Computed values

We ran GGA-PBE on Fe<sub>7</sub>W (Im-3m) and found that its near-Fermi-level density of states (DOS, window half-width ≈ 0.2 eV) is 0.580 states/eV per atom, its electron spin polarization in an energy window around E<sub>F</sub> is 10.17 % and its highest spin moment of any atom is 2.401 μB. When TiWRh2 (P4/mmm) is calculated with TPSS, the near-Fermi-level density of states (DOS, window half-width ≈ 0.2 eV) is 0.870 states/eV per atom and the mean Fermi velocity ⟨v<sub>F</sub>⟩ is 3.940 10⁵ m/s. We ran GGA-PBE on B2 LiAg and found that its near-Fermi-level density of states (DOS, window half-width ≈ 0.2 eV) is 0.300 states/eV per atom. When a 2D form of diindium tritelluride is calculated with GGA-PBEsol, the near-Fermi-level density of states (DOS, window half-width ≈ 0.2 eV) is 0.395 states/eV per atom. When CdHgH<sub>2</sub>F<sub>2</sub> (Cmmm) is calculated with GGA-PBEsol, the near-Fermi-level density of states (DOS, window half-width ≈ 0.2 eV) is 0.157 states/eV per atom. When niobium mononitride (Fm-3m) is calculated with GGA-PBE, the near-Fermi-level density of states (DOS, window half-width ≈ 0.2 eV) is 0.497 states/eV per atom, the mean Fermi velocity ⟨v<sub>F</sub>⟩ is 8.303 10⁵ m/s, the Voigt–Reuss–Hill shear modulus is 134.7 GPa, the Young's modulus (Voigt–Reuss–Hill average) is 353.0 GPa, the C11 is 657.2 GPa and the C12 is 135.4 GPa. In experiments on it, the shear modulus is 165 GPa (Voigt average of elastic constants measured by neutron scattering), the Young's modulus is 360 GPa (cubic, 298 K), the C11 is 608 GPa (295 K, neutron scattering) and the C12 is 134 GPa (295 K, neutron scattering). We ran RPBE on WMoCo6 (P-6m2) (-0.5% biaxial strain in the (0001) plane) and found that its near-Fermi-level density of states (DOS, window half-width ≈ 0.2 eV) is 0.761 states/eV per atom, its electron spin polarization in an energy window around E<sub>F</sub> is -3.71 % and its highest spin moment of any atom is 0.306 μB. When RuNiGe<sub>2</sub> (P4/mmm) is calculated with r²SCAN, the near-Fermi-level density of states (DOS, window half-width ≈ 0.2 eV) is 0.458 states/eV per atom and the mean Fermi velocity ⟨v<sub>F</sub>⟩ is 4.563 10⁵ m/s. When Li<sub>2</sub>Ag<sub>2</sub>Sn<sub>2</sub>Sb<sub>3</sub>As (Fmm2) is calculated with r²SCAN, the near-Fermi-level density of states (DOS, window half-width ≈ 0.2 eV) is 0.142 states/eV per atom. When Ti<sub>2</sub>NiCu (P2<sub>1</sub>/m) (ε = +1.5% along [001], all other strain components zero) is calculated with r²SCAN, the near-Fermi-level density of states (DOS, window half-width ≈ 0.2 eV) is 0.633 states/eV per atom. We ran GGA-PBE on Ga<sub>2</sub>NAs (P3m1) (biaxially strained by +2.4% in the (0001) plane) and found that its near-Fermi-level density of states (DOS, window half-width ≈ 0.2 eV) is 0.133 states/eV per atom. When zincblende hafnium mononitride (biaxially strained by +2% in the (110) plane) is calculated with PW91, the near-Fermi-level density of states (DOS, window half-width ≈ 0.2 eV) is 0.329 states/eV per atom and the mean Fermi velocity ⟨v<sub>F</sub>⟩ is 7.296 10⁵ m/s. We ran GGA-PBEsol on HfS (Fm-3m) and found that its near-Fermi-level density of states (DOS, window half-width ≈ 0.2 eV) is 0.589 states/eV per atom and its mean Fermi velocity ⟨v<sub>F</sub>⟩ is 8.499 10⁵ m/s. When Ce2CoAgIn (Pmc2_1, orthorhombic) ((100) plane strained biaxially by -1%) is calculated with GGA-PBE, the near-Fermi-level density of states (DOS, window half-width ≈ 0.2 eV) is 1.825 states/eV per atom, the energy difference ΔE with respect to the unstrained lattice is 1.283 meV/atom and the average in-plane stress (tensile positive) is -0.814 GPa. We ran AM05 on alpha-molybdenum disilicide (biaxially strained by -2% in the (110) plane) and found that its near-Fermi-level density of states (DOS, window half-width ≈ 0.2 eV) is 0.081 states/eV per atom. When IrNi3SiGe3 (Pm) is calculated with GGA-PBEsol, the near-Fermi-level density of states (DOS, window half-width ≈ 0.2 eV) is 0.298 states/eV per atom. We ran GGA-PBEsol on MnFePd3Ni3 (P-4m2) (-2.4% biaxial strain in the (100) plane, other dimensions held) and found that its near-Fermi-level density of states (DOS, window half-width ≈ 0.2 eV) is 0.672 states/eV per atom, its electron spin polarization in an energy window around E<sub>F</sub> is -35.02 %, its highest spin moment of any atom is 3.571 μB and its average in-plane stress (tensile positive) is -11.81 GPa. When Ti9Nb (P-6m2) (+1.5% uniaxial strain along [0001]) is calculated with GGA-PBEsol, the near-Fermi-level density of states (DOS, window half-width ≈ 0.2 eV) is 1.240 states/eV per atom, the energy difference ΔE with respect to the unstrained lattice is 1.341 meV/atom and the uniaxial stress σ (positive in tension) is 2.304 GPa. We ran optB88-vdW on LaIrP (I4<sub>1</sub>md) (biaxially strained by -2.25% in the (110) plane) and found that its near-Fermi-level density of states (DOS, window half-width ≈ 0.2 eV) is 0.667 states/eV per atom. When In<sub>2</sub>AsBi (P-4m2) (constrained to the In<sub>2</sub>AsSb lattice) is calculated with DFT-LDA, the near-Fermi-level density of states (DOS, window half-width ≈ 0.2 eV) is 0.388 states/eV per atom and the mean Fermi velocity ⟨v<sub>F</sub>⟩ is 10.18 10⁵ m/s. When Ge<sub>3</sub>Si<sub>2</sub>C (P3m1) is calculated with DFT-LDA, the near-Fermi-level density of states (DOS, window half-width ≈ 0.2 eV) is 0.084 states/eV per atom. When PtPdSi<sub>2</sub> (Pmn2<sub>1</sub>) (biaxially strained by +1% in the (010) plane) is calculated with GGA-PBEsol, the near-Fermi-level density of states (DOS, window half-width ≈ 0.2 eV) is 0.260 states/eV per atom, the energy difference ΔE with respect to the unstrained lattice is 2.529 meV/atom and the average in-plane stress (tensile positive) is 3.030 GPa. When ZrSiGe (F222) (constrained to the TiSiGe lattice) is calculated with r²SCAN, the near-Fermi-level density of states (DOS, window half-width ≈ 0.2 eV) is 0.284 states/eV per atom. When a 2D form of Nb<sub>2</sub>Se<sub>2</sub>STe (ε<sub>yy</sub> = +2%, other strain components zero, y in-plane and ⊥ shortest lattice vector) is calculated with GGA-PBEsol, the near-Fermi-level density of states (DOS, window half-width ≈ 0.2 eV) is 0.844 states/eV per atom, the energy difference ΔE with respect to the unstrained lattice is 3.442 meV/atom and the σ<sub>2D</sub> (uniaxial, tensile positive) is 1.833 N/m.